{"formula": "SrAl₂PbO₆", "sg": "P4/mmm, No. 123", "xc": "MACE-MPA-0 (machine-learned potential)", "frequency of the lowest Γ-point optical mode (negative values denote imaginary frequencies) [1/cm]": -69.88}
{"formula": "MnCoPt4Al2", "sg": "R-3m", "xc": "DFT-PBE", "net magnetic moment μ [Bohr magnetons per atom]": 0.7}
{"formula": "Y₅V₂O₁₂", "sg": "C2/m, No. 12", "xc": "PBE+U", "largest single-site spin moment (m_max) [μ_B]": 0.570}
{"formula": "CuNiSeTe", "sg": "R3m, No. 160", "case": "at 4 gigapascals", "xc": "AM05", "atomic volume [Å^3/atom]": 16}
{"formula": "chalcopyrite-type ZnGeP₂", "case": "+1.5% axial strain in the [001] direction", "xc": "WC", "atomic volume [Å^3/atom]": 20, "experimental value": "unstrained ZnGeP2 (I-42d): volume 20.05 Å³/atom (diffraction)"}
{"formula": "InAlN₂", "sg": "P3m1, No. 156", "case": "-2% equibiaxial strain in (0001)", "xc": "DFT-PBE", "elastic strain energy [meV atom⁻¹]": 10.14, "mean in-plane stress (negative in compression) [GPa]": -6.229}
{"formula": "BaPbTi₂O₆", "sg": "Amm2, No. 38", "xc": "DFT-PBEsol", "frequency of the lowest Γ-point optical mode (negative values denote imaginary frequencies) [1/cm]": 35.33}
{"formula": "Co₃Pt₃Al₂", "sg": "Fmmm, No. 69", "case": "ferromagnetic (001) planes stacked antiferromagnetically", "xc": "DFT-PBEsol", "net magnetic moment μ [Bohr magnetons per atom]": 0.0}
{"formula": "CoPtNi₂Si₄", "sg": "Pm, No. 6", "xc": "GFN1-xTB (tight binding)", "remark": "doubtful: it relaxed to a cell whose proportions differ from the given one's by over 8%", "atomic volume [Å^3/atom]": 14}
{"formula": "ZrPI", "sg": "P3m1, No. 156", "xc": "r²SCAN+rVV10", "atomic volume [Å^3/atom]": 28}
{"formula": "Zr₄CN₃", "sg": "Pm3̄m, No. 221", "case": "-1.2% equibiaxial strain in (001)", "xc": "r²SCAN+D3(BJ)-ATM+SOC", "near-Fermi-level density of states (DOS, window half-width ≈ 0.2 eV) [states/eV per atom]": 0.272}
{"formula": "Zn₂STe", "sg": "P4̄m2, No. 115", "case": "(110) plane strained biaxially by -2.25%, remaining dimensions unchanged", "xc": "PET-OMAD-S (machine-learned potential)", "elastic strain energy [meV atom⁻¹]": 10.22, "mean in-plane stress (negative in compression) [GPa]": -3.273}
{"formula": "Zn₂SeTe", "sg": "R3m, No. 160", "xc": "SevenNet-l3i5 (machine-learned potential)", "frequency of the lowest Γ-point optical mode (negative values denote imaginary frequencies) [1/cm]": 45.71}
{"formula": "NaLi3Fe4O8", "sg": "P-1", "xc": "PBE+U", "a [angstrom]": 5.200, "cell length b [angstrom]": 5.320, "unit cell dimension c [angstrom]": 6.025}
{"formula": "2H-SiC", "sg": "P63mc", "case": "at 10 GPa", "xc": "WC", "relative enthalpy ΔH (vs. zincblende) [meV atom⁻¹]": 4.81}
{"formula": "Na2H8AsPO10", "sg": "Pm", "case": "at 9 GPa", "xc": "DFT-PBEsol", "directional harmonic mean hole mass ⟨1/mh*⟩⁻¹ [m0]": 3.246}